DFT results

* ordered InP0.5As0.5 [#31]: r2SCAN+D4+SOC (remark: doubtful: it includes the strain energy of another functional's geometry) formation energy -0.4 eV/atom
* Zr3Mg [#194]: SG4 (remark: doubtful: the average over energy may be far from the value at the Fermi level itself, and can even change the other way) density of states within about 0.2 eV of the Fermi level 1.238 states/eV per atom
* Al6Zn2Ni [#189]: HSE volume 15 Å³/atom
* SnAg2MgSe4 [#121], +0.5% (100) biaxial strain: HSE volume 28 Å³/atom
* fergusonite NbYO4: r²SCAN volume 12 Å³/atom [measured: volume 12.22 Å³/atom (diffraction)]
* In2GaNaCl6 [#148]: GGA-PBEsol (remark: without LO-TO splitting) highest zone-center phonon 286 cm-1
* WTe2 [P-6m2]: r2SCAN+rVV10 density 9.154 g/cm³, mean distance to the nearest neighbour 2.722 Å, lattice constant a 3.538 Å, lattice constant c 22.05 Å, mean distance from the W site to its 6 nearest neighbours 2.722 Å [measured: WTe2 (orthorhombic, Pmn21): density 9.43 g/cm³ (298 K)]
* Pt3Nb [#221], at the lattice parameters of NbRh3: r²SCAN mean distance to the nearest neighbour 2.734 Å, mean distance from the Pt site to its 12 nearest neighbours 2.734 Å
* BiOF [#186]: HSE calculated smallest direct gap 4.407 eV [measured: BiOF (P4/nmm): band gap 3.64 eV]
* Pb3SrTe4 [#65]: GGA-PBEsol calculated smallest direct gap 0.934 eV
* WTiMoS6 [P3m1]: r2SCAN+D3(BJ) volume 18 Å³/atom
* Mg3N2 [#194], +3% biaxial (0001) strain at constant perpendicular cell length: r²SCAN calculated smallest direct gap 1.716 eV [measured: unstrained Mg3N2 (anti-bixbyite, Ia-3): band gap 2.8 eV]
* ordered BaGa0.5Al0.5 [#160], +4.5% (0001) biaxial strain: GGA-PBEsol density of states within about 0.2 eV of the Fermi level 0.822 states/eV per atom, energy relative to the unstrained cell 30.29 meV/atom, mean in-plane stress, positive in tension 2.525 GPa
* MoTiCN [#166]: r²SCAN volume 10 Å³/atom
* InGaPSb [P3m1]: r²SCAN (remark: without LO-TO splitting) highest zone-center phonon 312 cm-1
* Ge3Sb2SeTe5 [R3m]: rVV10 density of states within about 0.4 eV of the Fermi level 0.281 states/eV per atom, shear modulus (Hill average) 18.24 GPa, Young's modulus (Hill average) 46.25 GPa, elastic constant C11 66.78 GPa, elastic constant C12 25.63 GPa, elastic constant C13 21.79 GPa
* ordered Ge0.5Si0.5C [#187], +1% strain along the [11-20] axis, no transverse cell relaxation: M11 calculated band gap 6.4 eV
* InCuNiTi [#216]: GGA-PBEsol (remark: without LO-TO splitting) highest zone-center phonon 225 cm-1
* CdSiP2 [#33], at the lattice parameters of ZnSiP2: PET-MAD-S 1.6 (machine-learned potential) lowest optical phonon at the zone centre (negative if imaginary) 43.86 cm⁻¹
* Sc2IrCo [Fm-3m]: r²SCAN density 8.712 g/cm³, mean distance to the nearest neighbour 2.764 Å, lattice constant a 6.383 Å, mean distance from the Co site to its 8 nearest neighbours 2.764 Å
* RhLiSSe [#160]: GGA-PBEsol formation energy -0.7 eV/atom
* Pb2Ge3SeTe4 [#44]: r²SCAN electron effective mass 0.18 m_e
* BaSrAgBi [F-43m], +1.5% biaxial strain in the (111) plane: PET-OMAD-S (machine-learned potential) (remark: without LO-TO splitting) highest zone-center phonon 98 cm-1
* Sc2LuS4 [#12]: r2SCAN+SOC density of states within about 0.4 eV of the Fermi level 0.309 states/eV per atom
* Zn3La3Si2Ge [#155]: GGA-PBEsol density of states within about 0.4 eV of the Fermi level 0.664 states/eV per atom, shear modulus (Hill average) 60.58 GPa, Young's modulus (Hill average) 145.2 GPa, highest zone-centre vibration of the computed cell 332.1 cm⁻¹, energy of mixing from LaZnSi and LaZnGe in the P-6m2 structure -0.567 meV/atom, Poisson's ratio (Hill average) 0.199
* Zn3MnTe4 [#111], +1.6% (110) biaxial strain: vdW-DF2 largest spin moment on one atom 4.132 μB
* K2NiF4-type ZrBa2O4, external pressure of 3 GPa: SOGGA lowest optical phonon at the zone centre (negative if imaginary) 86.39 cm⁻¹, mean electronic relative permittivity 4.635, long-wavelength refractive index (mean over directions) 2.153, birefringence (extraordinary less ordinary index) 0.043
* HgBeGeSe4 [#82]: HSE lattice constant a 5.715 Å, lattice constant c 10.40 Å, density 5.845 g/cm³, mean distance to the nearest neighbour 2.327 Å
* PdPtSi4 [#123]: GGA-PBEsol density of states within about 0.2 eV of the Fermi level 0.332 states/eV per atom
* K2NaCl3 [#139]: LDA formation energy -2.0 eV/atom
* SnInAgSe4 [#82]: HSE formation energy -0.5 eV/atom
* K2Rb2OBr2 [#139]: vdW-DF2 formation energy -1.8 eV/atom